DFT results

TASK run on CdPbAs2 [P-4m2] finished: DOS near EF (about ±0.2 eV) = 0.086 states/eV per atom
DFT (PBEsol) run on ordered K0.5Li0.5BeAs [P-3m1] (remark: without LO-TO splitting) finished: highest phonon wavenumber at q = 0 (without LO–TO splitting) = 570 cm-1
r2SCAN meta-GGA run on VNi2Si2 [P4/mbm] finished: theoretical band-gap energy = 0.00 eV
N12 run on ordered Cd0.5Hg0.5Se0.5Te0.5 [Pm], uniaxial strain ε = -1.6% along [001] finished: theoretical band-gap energy = 0.00 eV
PBEsol+D3(BJ) run on Sr2AgAuO4 [C2/m], +0.5% biaxial strain parallel to (100) finished: volume per atom = 15.0 Å3/atom
HSE06 hybrid DFT run on ScAuO2 [P63/mmc], +0.5% biaxial strain in the (0001) plane finished: theoretical band-gap energy = 3.01 eV
SevenNet-0 (machine-learned potential) run on cubic ceria finished: ΔHf = -3.50 eV per atom [experiment: formation enthalpy -258.8 kcal/mol (cerianite)]
DFT-LDA run on famatinite Cu3SbS4 finished: volume per atom = 18.8 Å3/atom [experiment: volume 19.49 Å³/atom (diffraction)]
r2SCAN meta-GGA run on Zr2RuZn2 [I4/mmm] finished: volume per atom = 17.4 Å3/atom
DFT-LDA run on cubic CaHfF6 (remark: doubtful: it includes the strain energy of another functional's geometry) finished: ΔHf = -4.04 eV per atom
MACE-MPA-0 (machine-learned potential) run on BaPt3 [R-3m], -3% uniaxial strain along [11-20] finished: strain energy = 13.64 meV/atom, stress along the uniaxial loading direction (positive for tension) = -5.801 GPa
AM05 run on YCuIn [P63/mmc] finished: ΔHf = -0.38 eV per atom
HSE06 hybrid DFT run on ordered Na2ZrSe1.5S1.5 [Cm] finished: theoretical band-gap energy = 1.87 eV
DFT (PBEsol) run on fergusonite lutetium tantalate [C2/c], uniaxial strain ε = -1.5% along [001] finished: volume per atom = 11.6 Å3/atom [experiment: unstrained LuTaO4 (P2/c): volume 11.92 Å³/atom (diffraction)]
HSE06 hybrid DFT run on CsBiN [C2/m], +2% biaxial strain parallel to (010) (remark: doubtful: it relaxed to a cell whose proportions differ from the given one's by over 8%) finished: DOS near EF (about ±0.2 eV) = 0.500 states/eV per atom, strain energy = 1.135 meV/atom, direction-averaged in-plane stress σip (positive for tension) = 0.208 GPa
PET-MAD-S 1.6 (machine-learned potential) run on Ca2CuInS4 [I-42m] finished: volume per atom = 25.8 Å3/atom